Simulation summary

Task: estimate the r2SCANh result for TiZr₃Pb₄O₁₂ (space group Pm).
Answer: computed band gap including spin-orbit coupling 3.69 eV, density ρ 7.90 g/cm³ and energy above the lowest-energy combination of other phases 35 meV atom⁻¹

Task: estimate the derived from HSE06 and from r2SCAN's bands fitted to HSE06's (with spin-orbit coupling) result for alpha-B₂O₃.
Answer: computed band gap including spin-orbit coupling 8.45 eV
When it is measured, the band gap is 9.0 eV (α, hexagonal).

Q: What does r2SCAN's bands with HSE06's correction to the gap (with spin-orbit coupling) give for InGa3O6 (space group Cm) (temperature: 300, carriers: electrons, doping: 19)?
A: The computed band gap including spin-orbit coupling is 3.72 eV.
Experimentally, In0.5Ga1.5O3 (alloy, monoclinic beta-Ga2O3 type (dominant), C2/m) has a band gap of 4.55 eV (film).

Q: What does HSEsol give for GaZnCd₂Si₂As₅S (space group P1)?
A: The computed band gap including spin-orbit coupling is 1.86 eV and the energy above the lowest-energy combination of other phases is 27 meV atom⁻¹.

Task: estimate the HSE06 result for BaPbHf2(BO3)4 (space group R-3).
Answer: computed band gap including spin-orbit coupling 5.08 eV

Q: What does r2SCANh give for Nb₆TiZrHg₂Ag₆O₂₄ (space group R3)?
A: The computed band gap including spin-orbit coupling is 2.50 eV, the density ρ is 7.24 g/cm³ and the energy above the lowest-energy combination of other phases is 44 meV atom⁻¹.

Task: estimate the derived from HSE06 and from r2SCAN's bands fitted to HSE06's (with spin-orbit coupling) result for Ti₂BiKO₆ (space group I4mm) (temperature: 300, bands: hse06, carriers: holes, doping: 19).
Answer: computed band gap including spin-orbit coupling 3.72 eV
Experimentally, K0.5Bi0.5TiO3 (alloy, P4mm) has an optical gap of 3.01 eV (ceramic, direct, (αhν)^2 plot, UV-visible Tauc plot).

Q: What does derived from HSE06 and from r2SCAN's bands fitted to HSE06's (with spin-orbit coupling) give for AlTlO₃ (space group P6₃/mmc) (temperature: 300, bands: hse06, carriers: electrons, doping: 19)?
A: The computed band gap including spin-orbit coupling is 2.31 eV.

Q: What does HSE06 give for Al₇GaTe₁₂ (space group Pm)?
A: The computed band gap including spin-orbit coupling is 1.36 eV.

Q: What does HSE06 give for Y3Ta2NbO12 (space group C2/c)?
A: The computed band gap including spin-orbit coupling is 5.32 eV.

Q: What does HSE06 give for Mn₅HgTl₂Rb₂Te₈ (space group Pba2)?
A: The computed band gap including spin-orbit coupling is 1.60 eV.

Q: What does HSE06 give for Sn₇ZrO₁₆ (space group P2/m)?
A: The computed band gap including spin-orbit coupling is 3.13 eV, the density ρ is 6.73 g/cm³ and the energy above the lowest-energy combination of other phases is 9 meV atom⁻¹.

Task: estimate the HSE06 result for Zn₄HgCs₁₆P₈ (space group R3̄m).
Answer: computed band gap including spin-orbit coupling 1.56 eV, density ρ 3.81 g/cm³ and energy above the lowest-energy combination of other phases 14 meV atom⁻¹

Q: What does r2SCANh give for Zn₈Se₇S (space group F4̄3m)?
A: The computed band gap including spin-orbit coupling is 2.40 eV, the density ρ is 5.15 g/cm³ and the energy above the lowest-energy combination of other phases is 5 meV atom⁻¹.

Task: estimate the r2SCANh result for Sn₅InIr₄TiSc₄Li₅ (space group I4̄).
Answer: computed band gap including spin-orbit coupling 1.30 eV, density ρ 8.49 g/cm³ and energy above the lowest-energy combination of other phases 1 meV atom⁻¹

Q: What does r2SCAN's bands with HSE06's correction to the gap (with spin-orbit coupling) give for Sn₂TeSe (space group P2₁/m) (temperature: 900, carriers: electrons, doping: 19)?
A: The computed band gap including spin-orbit coupling is 0.91 eV.

Q: What does r2SCANh give for TaTi₂BiNa₂O₃F₁₂ (space group Cc)?
A: The computed band gap including spin-orbit coupling is 4.87 eV, the density ρ is 4.43 g/cm³ and the energy above the lowest-energy combination of other phases is 32 meV atom⁻¹.

Q: What does derived from HSE06 and from r2SCAN's bands fitted to HSE06's (with spin-orbit coupling) give for BaLi₄Se₃ (space group R3̄m) (temperature: 300, bands: hse06, carriers: holes, doping: 19)?
A: The computed band gap including spin-orbit coupling is 3.08 eV.

Task: estimate the HSE06 result for Ba2Al6SnTe12 (space group P4/n).
Answer: computed band gap including spin-orbit coupling 1.54 eV

Task: estimate the r2SCAN's bands with HSE06's correction to the gap (with spin-orbit coupling) result for In₂KCsSb₈ (space group P2) (temperature: 600, carriers: electrons, doping: 19).
Answer: computed band gap including spin-orbit coupling 1.48 eV

Q: What does HSE06 (with r2SCAN's spin-orbit coupling added) give for Al₂Zn₅Mg₂O₁₄H₁₄Br₄Cl₂F₄ (space group P1̄) (gap: HSE06, wavelength: 589, thickness: 500)?
A: The computed band gap including spin-orbit coupling is 2.95 eV and the computed offset of the smallest direct gap above the band gap in the presence of spin-orbit interaction is 0.09 eV.

Q: What does derived from HSE06 and from r2SCAN's bands fitted to HSE06's (with spin-orbit coupling) give for 6H-GaP (space group P63mc) (temperature: 300, bands: hse06, carriers: holes, doping: 19)?
A: The computed band gap including spin-orbit coupling is 2.20 eV.
In the lab, GaP (zincblende, F-43m) shows a band gap of 2.27 eV (300 K, indirect).

Task: estimate the r2SCAN's bands with HSE06's correction to the gap (with spin-orbit coupling) result for SnS (space group P213) (temperature: 300, carriers: holes, doping: 19).
Answer: computed band gap including spin-orbit coupling 1.99 eV
In experiments on SnS (orthorhombic, Pnma), the band gap is 1.08 eV.

Task: estimate the HSE06 result for LiAlW4Si7N16 (space group R-3m).
Answer: computed band gap including spin-orbit coupling 2.77 eV

Task: estimate the HSE06 result for PbBi₂Si₃O₁₂Te (space group P2₁3).
Answer: computed band gap including spin-orbit coupling 4.48 eV

Task: estimate the HSE06 result for GeSi₁₁C₁₂ (space group P4̄m2).
Answer: computed band gap including spin-orbit coupling 2.14 eV

Task: estimate the r2SCAN's bands with HSE06's correction to the gap (with spin-orbit coupling) result for GaInTe₅ (space group I4̄) (temperature: 600, carriers: electrons, doping: 19).
Answer: computed band gap including spin-orbit coupling 1.58 eV

Task: estimate the HSE06 result for GdFe3O6 (space group Pnma).
Answer: computed band gap including spin-orbit coupling 2.74 eV

Task: estimate the HSE06 result for Zr₃Ba₄TeO₁₂ (space group Im3̄m).
Answer: computed band gap including spin-orbit coupling 2.73 eV

Task: estimate the r2SCAN's bands with HSE06's correction to the gap (with spin-orbit coupling) result for TaAu₂CuTe₄ (space group P4̄2m) (temperature: 600, carriers: electrons, doping: 19).
Answer: computed band gap including spin-orbit coupling 1.42 eV

Q: What does HSE06 give for Ti₄La₂PbO₁₂ (space group Amm2)?
A: The computed band gap including spin-orbit coupling is 3.48 eV, the density ρ is 6.13 g/cm³ and the energy above the lowest-energy combination of other phases is 32 meV atom⁻¹.

Task: estimate the derived from HSE06 and from r2SCAN's bands fitted to HSE06's (with spin-orbit coupling) result for SnGaInZnO₆ (space group R3) (temperature: 300, bands: hse06, carriers: electrons, doping: 19).
Answer: computed band gap including spin-orbit coupling 3.29 eV